Within AM05, LaRu4P12 (Im-3) is found to have an average volume per atom of 15.1 A^3/atom. orthorhombic CoB (Pnma) was studied in LAK, where its average volume per atom equals 7.9 A^3/atom. As measured, it has a volume of 7.86 Å³/atom (diffraction). Within PBE, orthorhombic Eu$_3$In$_2$P$_4$ (Pnnm) is found to have an average volume per atom of 25.2 A^3/atom. When it is measured, the volume is 25.59 Å³/atom (90 K, diffraction). tetragonal BiCuOSe (P4/nmm) was studied in r2SCAN, where its average volume per atom equals 17.3 A^3/atom. LiBO2 (P21/c) was studied in PBE+D3, where its average volume per atom equals 9.2 A^3/atom. Experiment gives it a volume of 9.26 Å³/atom (diffraction). L10 FePt (P4/mmm) was studied in PET-OMat (a learned potential that was trained on PBE), at its own relaxed structure and not DFT's, where its average volume per atom equals 14.0 A^3/atom. Experiment gives it a volume of 13.80 Å³/atom (diffraction). chalcopyrite ZnSnP$_2$ (I-42d) was studied in AM05, where its average volume per atom equals 22.4 A^3/atom. orthorhombic Ba$_3$GeS$_5$ (Pnma) was studied in rVV10, where its average volume per atom equals 28.1 A^3/atom. When Ba3GeS5 (Pnma) is measured, the volume is 27.49 Å³/atom (296 K, diffraction). Cs3Nb2AsSe11 (Cc) was studied in vdW-DF-cx, where its average volume per atom equals 30.5 A^3/atom. In the lab, it shows a volume of 31.08 Å³/atom (diffraction). Within LDA, CeS (Fm-3m) is found to have an average volume per atom of 21.6 A^3/atom. In the lab, it shows a volume of 24.11 Å³/atom (diffraction). rocksalt ThN was studied in MACE-MPA-0 (a learned potential that was trained on PBE), at its own relaxed structure and not DFT's, where its average volume per atom equals 17.4 A^3/atom. Measurements on it find a volume of 17.01 Å³/atom (diffraction). Within r²SCAN+U, hexagonal Fe$_2$Mo$_3$O$_8$ (P6$_3$mc) is found to have an average volume per atom of 11.3 A^3/atom. As measured, it has a volume of 11.20 Å³/atom (diffraction). triclinic V$_4$O$_7$ (P-1) was studied in revPBE, where its average volume per atom equals 10.4 A^3/atom. In experiments on V4O7 (P-1), the volume is 10.04 Å³/atom (diffraction). pseudo-hollandite TlCr$_5$Se$_8$ was studied in vdW-DF3-opt2, where its average volume per atom equals 20.3 A^3/atom. Experimentally, it has a volume of 20.76 Å³/atom (diffraction). layered perovskite Sr$_2$TiO$_4$ was studied in PET-OMATPES (a learned potential that was trained on r²SCAN), at its own relaxed structure and not DFT's, where its average volume per atom equals 13.7 A^3/atom. As measured, Sr2TiO4 (I4/mmm) has a volume of 13.58 Å³/atom (diffraction). D022 VNi$_3$ (I4/mmm) was studied in r2SCAN, where its average volume per atom equals 10.8 A^3/atom. Experimentally, it has a volume of 11.14 Å³/atom (diffraction). Within BEEF-vdW, monoclinic Tl$_2$BiP$_2$S$_7$ (C2/c) is found to have an average volume per atom of 28.4 A^3/atom. Experiment gives it a volume of 25.30 Å³/atom (175 K, diffraction). Within PBE, β-tungsten oxide (W$_{10}$O$_{29}$) is found to have an average volume per atom of 14.2 A^3/atom. In experiments on it, the volume is 13.67 Å³/atom (diffraction). calcite-type GaBO$_3$ was studied in rVV10, where its average volume per atom equals 9.0 A^3/atom. As measured, it has a volume of 8.53 Å³/atom (100 K, diffraction). AlB2-type YB$_2$ was studied in B3LYP, where its average volume per atom equals 12.3 A^3/atom. In experiments on it, the volume is 12.12 Å³/atom (diffraction). Within OFR2, triclinic AgBiP$_2$S$_6$ (P-1) is found to have an average volume per atom of 22.1 A^3/atom. Experimentally, it has a volume of 21.67 Å³/atom (293 K, diffraction). B2 YCu was studied in revPBE+D3, where its average volume per atom equals 19.8 A^3/atom. Within r²SCAN+rVV10, Ba5Ta4O15 (P-3m1) is found to have an average volume per atom of 14.2 A^3/atom. In the lab, Ba5Ta4O15 (P-3m1) shows a volume of 14.29 Å³/atom (298 K, diffraction). Within revPBE, Na5Al3F14 (P4/mnc) is found to have an average volume per atom of 13.0 A^3/atom. As measured, it has a volume of 11.63 Å³/atom (diffraction).